Simulation summary

formula	space group	case	functional	remark	result	expt.
Ag₅Bi₄Se₄S₅(321) surface	I4/mmm	-	r²SCAN+rVV10	perhaps lowered by a distortion	γ_surf 0.52 J m-2	-
Ni₅Cu₂Zn₆(110) surface	I4̄3m	ISPIN = 1	r2SCAN meta-GGA	-	γ_surf 1.55 J m-2	-
Cs2AgYBr4Cl2	I4/mmm	(110) surface	r²SCAN+rVV10	-	γ_surf 0.29 J m-2	-
CsScTa₂S₆	P6₃/mcm	-	r2SCAN meta-GGA	-	E_form -1.51 eV/atom	-
mercuric sulfate	Pmn2₁	-	HSE06 hybrid DFT	-	atomic volume 13.2 Å3/atom	volume = 12.65 Å³/atom (diffraction)
barium monogermanide	Cmcm	-	r²SCAN+rVV10	-	bulk modulus K 34 GPa	-
pyrochlore Gd₂Pd₂O₇	-	-	HSE06 hybrid DFT	-	E_form -1.88 eV/atom	-
double perovskite LiBa₂ReO₆	-	-	r2SCAN meta-GGA	-	shear modulus G 49 GPa; E-modulus 125 GPa	-
Cs₂GeSb₂	Ibam	-	r2SCAN meta-GGA	-	shear modulus G 5 GPa; E-modulus 14 GPa	-
silver tantalate	R3̄c	-	r²SCAN+rVV10	-	bulk modulus K 202 GPa	-
NaTaB₃	R3̄m	-	r²SCAN+rVV10	-	bulk modulus K 107 GPa	-
Sr₆Cd₂As₂Te₅	R3̄m	-	r²SCAN+rVV10	-	magnetic moment per atom 0.00 Bohr magnetons per atom	-